rock-salt BaSe (space group Fm-3m)
functional: B3LYP
high-frequency relative permittivity: 4.50
observed: electronic permittivity 4.97 (rock-salt)

IrO2 (space group P42/mnm)
functional: r²SCAN0
magnetization M: 0.3 μB/atom

B2 RhHf
functional: DFT-PBE
spin contribution to the Rh magnetic moment: 0.00 μ_B

tetragonal Ga3Nb5 (space group I4/mcm, no. 140)
functional: DFT (r2SCAN)
cell length a: 10.316 angstrom
cell parameter along the c axis: 5.056 angstrom
observed: a = 10.306, c = 5.07 Å (W5Si3 type)

scheelite-type WBaO4, r2SCAN-optimized structure
functional: AFQMC
remark: in a supercell of 12 atoms, carried to the infinite crystal by the RPA
volume per atom: 17 Å³/atom

B33 PdZr
functional: B3LYP
enthalpy of formation: -0.8 eV atom⁻¹
observed: PdZr (Cm): formation enthalpy -122.6 kJ/mol (high-temperature mixing calorimetry at 1400 K)

Heusler AlHfNi2
functional: r²SCAN0
magnetization M: 0.0 μB/atom

YbVO4 (space group I41/amd)
functional: DFT-PBEsol
spin contribution to the Yb magnetic moment: 0.83 μ_B

cubic EuB6 (space group Pm-3m, no. 221)
functional: HSE06+D3
shear modulus of a randomly oriented polycrystal: 122 GPa
Young's modulus of a randomly oriented polycrystal: 293 GPa
ν_iso: 0.199
elastic modulus C11: 471 GPa
elastic modulus C12: 8.0 GPa
elastic modulus C13: 8.0 GPa
observed: C11 415 GPa (single crystal, 200 K, ultrasonic), C12 42 GPa (single crystal, 200 K, ultrasonic)

perovskite CoRbF3
functional: AM05
remark: the highest polar mode's
TO phonon frequency at Γ: 356 1/cm

VMoO5 (space group P4/n)
functional: r²SCAN+rVV10
cell length a: 6.546 angstrom
cell parameter along the c axis: 4.159 angstrom
observed: a = 6.608, c = 4.265 Å

Sr3Cr2O8 (space group R-3m)
functional: r²SCAN+D4
enthalpy of formation: -2.7 eV atom⁻¹

wolframite-type WNiO4
functional: HSE06+D3
remark: D3 may have made this false
high-frequency relative permittivity: 4.91

CoTa2O6 (space group P42/mnm)
functional: r²SCAN+rVV10
spin contribution to the Co magnetic moment: 2.57 μ_B

K4Nb6O17 (space group Pna21)
functional: DFT (LDA)
remark: without LO-TO splitting
highest-frequency Γ mode without LO–TO splitting: 919 1/cm

beta-Ga2O3
functional: HSE06+D3
high-frequency relative permittivity: 3.57
observed: electronic permittivity 3.61

mullite-type Mn2BiO5
functional: DFT-PBE
remark: of the electrons alone, at long wavelengths
refractive index (RI): 3.13
Δn: 0.171

alpha-IrLi2O3 (space group C2/m, no. 12)
functional: hybrid DFT (HSE06)
shear modulus of a randomly oriented polycrystal: 48.5 GPa
Young's modulus of a randomly oriented polycrystal: 125 GPa
ν_iso: 0.291
elastic modulus C11: 165 GPa
elastic modulus C12: 67.5 GPa
elastic modulus C13: 63.1 GPa

chalcopyrite AgAlS2 (space group I-42d)
functional: revPBE
cell length a: 5.808 angstrom
cell parameter along the c axis: 10.561 angstrom
observed: a = 5.707, c = 10.28 Å (chalcopyrite, 298 K)

stibnite-type Bi2S3
functional: rVV10, under hydrostatic pressure
bulk modulus K: 36 GPa
observed: bulk modulus 36.6 GPa

hexagonal Ga3SmK3B12S12I (space group P6322, no. 182)
functional: vdW-DF2
enthalpy of formation: -0.9 eV atom⁻¹

rhombohedral B4C (space group R-3m)
functional: SCAN
volume per atom: 7 Å³/atom

monoclinic SmNaP2S6 (space group P21/c, no. 14)
functional: revPBE+D3
remark: 4f levels left out
calculated minimum vertical gap between the valence and conduction bands: 2.85 eV

AlB2-type CrB2 (space group P6/mmm, no. 191)
functional: hybrid DFT (HSE06)
volume per atom: 8 Å³/atom
observed: volume 7.82 Å³/atom (diffraction)

BaTi5O11 (space group P21/c)
functional: DFT (r2SCAN)
atomization energy per atom: 6.71 eV atom⁻¹

cubic VO
functional: revPBE
longitudinal sound speed cl: 6.46 km s⁻¹
transverse speed of sound: 3.07 km s⁻¹
Debye temperature: 408 K
observed: Debye temperature 614 K

alpha-GeSe (space group Pnma, no. 62)
functional: revTPSS
cell length a: 10.784 angstrom
unit cell dimension b: 3.858 angstrom
cell parameter along the c axis: 4.341 angstrom
observed: a = 10.833, b = 3.836, c = 4.395 Å (orthorhombic alpha-GeSe, single crystal, 250.7 K, Pnma setting, single-crystal XRD, on the paper's own axes)

tetragonal MnNa2Ge2Se6 (space group I4/mcm, no. 140)
functional: revPBE
cell length a: 8.182 angstrom
cell parameter along the c axis: 19.452 angstrom
observed: a = 7.772, c = 19.077 Å (153 K, diffraction)

hexagonal Ni3Ce7 (space group P63mc, no. 186)
functional: r²SCAN+rVV10
remark: it relaxed far from the starting structure
volume per atom: 23 Å³/atom

trigonal TiBr2 (space group P-3m1, no. 164)
functional: vdW-DF2
cell length a: 3.946 angstrom
cell parameter along the c axis: 6.411 angstrom
observed: a = 3.629, c = 6.492 Å (CdI2 type)

monoclinic InCsTe2 (space group C2/c, no. 15)
functional: HSE06+D3
remark: it relaxed far from the starting structure
volume per atom: 41 Å³/atom
observed: volume 42.56 Å³/atom (293 K, diffraction)

monoclinic W10O29 (space group P2/m, no. 10)
functional: DFT-PBE
enthalpy of formation: -2.2 eV atom⁻¹
observed: formation enthalpy -16200 kJ/mol for W20O58 (monoclinic)